Computed values

monoclinic InAl₂GaAsBi₃ (space group Pm) was studied in r2SCAN meta-GGA, where its volume equals 31.1 Å³ per atom.
rhombohedral AgCa₂LiI₆ (space group R3) was studied in r2SCAN+D4, where its volume equals 35.7 Å³ per atom.
Within MACE-MPA-0 (machine-learned potential), orthorhombic LaBa (space group Cmmm) (remark: doubtful: it relaxed to a cell whose proportions differ from the given one's by over 8%) is found to have a volume of 47.5 Å³ per atom.
Within r2SCAN meta-GGA, tetragonal GaBP₂ (space group P4̄m2) is found to have a volume of 15.6 Å³ per atom.
rhombohedral SnGeMoSiO₆ (space group R3) was studied in rVV10, where its volume equals 14.4 Å³ per atom.
Within Stillinger-Weber (force field), Zn2Cd2SeS3 (space group P1) is found to have a volume of 23.1 Å³ per atom.
Li2InGaO4 (space group I-4) (at 12 GPa) was studied in DFT-LDA, where its volume equals 10.4 Å³ per atom.
trigonal Sn₂ZrSSe₅ (space group P3m1) was studied in r2SCAN+rVV10, where its volume equals 25.6 Å³ per atom.
Within DFT-LDA, trigonal RhIrSrO₆ (space group P312) (remark: doubtful) is found to have a volume of 13.1 Å³ per atom.
cubic Ba₄PoTe₃ (space group Pm3̄m) ((001) plane strained biaxially by +0.8%) was studied in PET-MAD-S 1.6 (machine-learned potential), where its volume equals 44.8 Å³ per atom.
Within r2SCAN meta-GGA, orthorhombic Rb₂SICl₃Br₂ (space group Fmm2) is found to have a volume of 31.7 Å³ per atom.
tetragonal In₂Cu₂Co₂TiZr (space group P4̄m2) ((110) plane strained biaxially by -1.6%) was studied in DFT (PBEsol), where its volume equals 14.6 Å³ per atom.
Within r2SCAN meta-GGA, tetragonal Ni₂TaMg (space group P4/mmm) is found to have a volume of 14.8 Å³ per atom.
Within r2SCAN+D3(BJ), monoclinic ScYS₃ (space group C2/m) is found to have a volume of 23.2 Å³ per atom.
monoclinic Cd₅ZnMgTe₇ (space group Cm) (under an applied pressure of 2 GPa) was studied in PET-OMAD-S (machine-learned potential), where its volume equals 31.7 Å³ per atom.
Within DFT (PBEsol), tetragonal Co₂RuFeZr₂Sc₂ (space group I4mm) ((001) plane strained biaxially by +1.2%) is found to have a volume of 15.7 Å³ per atom.
NbVMn2 (space group Fm-3m) was studied in r2SCAN meta-GGA (remark: doubtful: a missing or small moment may come from starting with too little spin, or none), where its volume equals 12.9 Å³ per atom.
Within PET-OMat-S (machine-learned potential), tetragonal Au₂TiCaGe (space group I4̄m2) is found to have a volume of 20.5 Å³ per atom.
Within DFT (PBEsol), monoclinic Al₅Cu₃ (space group P2/m) is found to have a volume of 14.0 Å³ per atom.
Within HSE06 hybrid DFT, tetragonal AlMg₂AgO₄ (space group I4̄2m) is found to have a volume of 12.2 Å³ per atom.
Within HSE12s, cubic CuTi₃ (space group Fm3̄m) (remark: doubtful: the cells may be in different spin or electronic states, so their differences needn't come from the stated change) is found to have a volume of 16.3 Å³ per atom. When CuTi3 (P4/mmm) is measured, the volume is 15.53 Å³/atom (diffraction).
Within HSE06 hybrid DFT, LiCu2Ge (space group Fm-3m) is found to have a volume of 12.8 Å³ per atom. Measurements on it find a volume of 12.78 Å³/atom (diffraction).
Within DFT (PBEsol), monoclinic Mg₆SSe₂Te₃ (space group Pm) ((100) plane strained biaxially by -1.2%) is found to have a volume of 28.5 Å³ per atom.
Within vdW-DF-C09, tetragonal LiAu₃Y₄ (space group P4/mmm) ((001) plane strained biaxially by +2.4%) is found to have a volume of 22.8 Å³ per atom.